crystal  symmetry  case  method  remark  result  experimental value
4H-zinc sulphide  -  (10-10) slab, 16.7 Å film  DFT (PBE)  -  E_vac − E_VBM 5.8 eV  ZnS (phase not stated): ionisation energy = 7.5 eV (photothreshold)
CeAsS  P4/nmm  (100) slab, 3.9 Å film  DFT (PBE)  -  average nearest-neighbor distance ⟨dNN⟩ 2.654 Å; geometric slab thickness excluding atomic radii 3.112 Å; minimum nearest-neighbour distance 2.534 Å  -
wolframite indium tantalate  P2/c  (001) slab, 7.8 Å film  DFT (r2SCAN)  -  E_vac − E_VBM 6.9 eV  -
NaBiO2  C2/c  -  MACE-MPA-0 (machine-learned potential)  -  ΔEf -1.5 eV/atom  -
Na3LiAgCl3Br2  Imm2  (100) surface, 7.9 Å film  PET-OMat-S (machine-learned potential)  -  surface energy 0.2 J m-2  -
titanium orthosilicate  F-43m  neutral missing Ti atom, 24-atom cell  DFT (PBEsol)  -  total magnetization of the cell 4 μ_B; maximum local spin moment 0.664 μ_B  -
CsCl-type cesium iodide  Pm-3m  (110) slab, 12.7 Å film  DFT (LDA)  -  computed Eg 3.3 eV  bulk CsI (Pm-3m): band gap = 6.2 eV
Zr3CN2  Immm  (010) slab, 9.2 Å film  DFT (PBEsol)  -  surface energy 1.6 J m-2  -
LiSbSe2  -  2D slab  DFT (PBE)  -  electron affinity (EA) 4.3 eV  -
InGaS3  R3c  -  PBE0@PBE  -  computed minimum direct band gap 2.131 eV  InGaS3 (P61): band gap = 2.73 eV (imaging spectroscopic ellipsometry)
LaRu2Cd2B  P4/mmm  Ag substitutional on Ru, 1 in 8  DFT (PBE)  -  electronic DOS in a window of about ±0.4 eV centered on the Fermi energy 0.555 states/eV per atom  -
orthorhombic palladium monosilicide  -  (100) slab, 8.3 Å film  WC  -  electronic DOS in a window of about ±0.2 eV centered on the Fermi energy 0.371 states/eV per atom  -
ordered Hf0.5Zr0.5O2  I4_1/a  (110) slab, 7.1 Å film  TPSS  -  electron affinity (EA) 2.1 eV  -
ZrSnS4  P2/m  2D slab, 2 layers  rVV10  -  cleavage energy 0.4 J m-2  -
ZrSn3S8  C2/m  2D slab, 1 layer  r2SCAN+D3(BJ)  -  electron affinity (EA) 5.8 eV  -
ordered Al0.5Ga0.5P0.5As0.5  Pmc2_1  (010) slab, 6.8 Å film  PET-MAD-S 1.6 (machine-learned potential)  -  surface energy 0.6 J m-2  -
selenium  C2  -  DFT (LDA)  -  computed Eg 0.2 eV  Se (P3121): band gap = 1.85 eV (300 K)
In5GaP3As3  P31m  -  DFT (r2SCAN)  -  me* 0.05 mₑ  -
PtNiAl2  Pmn2_1  (100) slab, 4.1 Å film  PBE+rVV10L  -  electronic DOS in a window of about ±0.2 eV centered on the Fermi energy 0.530 states/eV per atom  -
ordered InTe0.5Se0.5  -  2D slab  PBE+D3(BJ)  doubtful: it includes the strain energy of another functional's geometry  alloy formation energy referenced to the corresponding InSe and InTe sheets 1.981 meV per atom  -
L12 Pd3Au  -  -  DFT (PBEsol)  doubtful: it includes the strain energy of another functional's geometry  ΔE_mix vs. Fm-3m Pd and Fm-3m Au -57.32 meV per atom  -
ordered In0.5Ga0.5P  Amm2  -  DFT (PBE)  -  me* 0.07 mₑ  In0.5Ga0.5P (alloy, F-43m): electron mass = 0.092 m_e (film, optically detected cyclotron resonance)
wurtzite magnesium telluride  P6_3mc  (11-20) slab, 13.7 Å film  DFT (r2SCAN)  -  surface energy 0.4 J m-2  -
ordered Sn0.5Ge0.5  P-6m2  (0001) slab, 14.1 Å film, hydrogen-capped  DFT (PBE)  -  electron work function 4.3 eV  -
ordered Sb2Se1.5Te1.5  C2/m  -  DFT (PBE)  -  unit-cell parameter a 21.11 Å; lattice parameter b 4.212 Å; lattice parameter c 7.230 Å; theoretical density 5.744 g cm⁻³; average nearest-neighbor distance ⟨dNN⟩ 2.897 Å; conventional-cell β 95.59 degrees  -
Nb2Cd3SbP3  R3m  -  DFT (PBEsol)  -  electronic DOS in a window of about ±0.4 eV centered on the Fermi energy 0.575 states/eV per atom  -
GaAs  P3m1  Fe substituting for Ga, 1 in 18  DFT (PBEsol)  -  unit-cell parameter a 4.002 Å; lattice parameter c 6.595 Å; mean dopant-site bond length (CN = 4) 2.368 Å; per-atom volume change ΔV/V0 -0.566 %  -
TiTaAl2  Pmmm  (110) slab, 9.3 Å film  DFT (r2SCAN)  -  electronic DOS in a window of about ±0.2 eV centered on the Fermi energy 0.798 states/eV per atom  -
gallium(II) sulfide  P6_3mc  2D slab, 2 layers  DFT (LDA)  -  E_vac − E_VBM 6.1 eV  GaS (P63/mmc): ionisation energy = 6.5 eV (ultraviolet photoemission in ultrahigh vacuum)
rutile manganese dioxide  -  (001) slab, 4.3 Å film  DFT (PBE)  not the ground state  magnetic moment per atom 1.0 μB/atom  -
iridium ditelluride  C2/m  -  optB88-vdW  -  atomic volume 26 A^3/atom  IrTe2 (C2): volume = 23.77 Å³/atom (100 K, diffraction)
ordered YSc3Al0.5Ga0.5N5  P1  -  SevenNet-l3i5 (machine-learned potential)  -  atomic volume 12 A^3/atom  -